Compound	Symmetry	System	Functional	Result	measured
stannite Cu2CdSiTe4	-	under 2 GPa pressure	HSE06 hybrid DFT	theoretical band gap 1.3 eV	-
HGaO2	No. 58	-	DFT (PBEsol)	theoretical band gap 3.5 eV	HGaO2 (Pnma): band gap = 4.9 eV (nanostructure, UV-vis absorption)
titanium niobium oxide TiNbO4	No. 65	-	r2SCAN meta-GGA	atomic volume 11 Å3/atom	-
Hg2ZnTe3	C2	-	PET-OMat-S (machine-learned potential)	G_Hill 10.66 GPa; polycrystalline Young's modulus (Hill) 26.32 GPa	-